DFT results

HSE06, corrected for spin-orbit coupling gives Pb7Bi4Se13 in C2/m a calculated lowest direct bandgap of 0.42 eV. When it is measured, the band gap is 0.29 eV (monoclinic).
DD-r2SCANH with spin-orbit coupling gives rhombohedral Na$_{3}$Sn$_{2}$ClF$_{6}$ in No. 167 (geometry optimized with r2SCAN) a calculated lowest direct bandgap of 6.06 eV.
PBE0 gives monoclinic Zn$_{2}$P$_{2}$S$_{6}$ in No. 12 (after r2SCAN+rVV10 structural relaxation) a calculated lowest direct bandgap of 4.27 eV.
PBE0 gives monoclinic ordered Ba$_{0.6}$Sr$_{0.4}$TiO$_{3}$ in No. 12 a calculated lowest direct bandgap of 4.16 eV. As measured, Ba0.6Sr0.4TiO3 (alloy, Pm-3m) has a smallest direct gap of 3.55 eV (film, optical transmission).
PBE0 gives scheelite-type PbWO$_{4}$ (geometry optimized with r2SCAN) a calculated lowest direct bandgap of 5.27 eV. Experimentally, it has a band gap of 3.9 eV (scheelite).
r2SCAN0 gives cubic ScF$_{3}$ a calculated lowest direct bandgap of 10.69 eV.
HSE06 hybrid DFT gives zinc blende ZnTe a calculated lowest direct bandgap of 2.13 eV. In experiments on it, the band gap is 2.39 eV (2 K).
r2SCAN0 predicts that normal spinel ZnFe$_{2}$O$_{4}$ (geometry optimized at the r²SCAN+U level) has a calculated lowest direct bandgap of 4.36 eV. Experiment gives it a smallest direct gap of 2.3 eV (spinel, optical).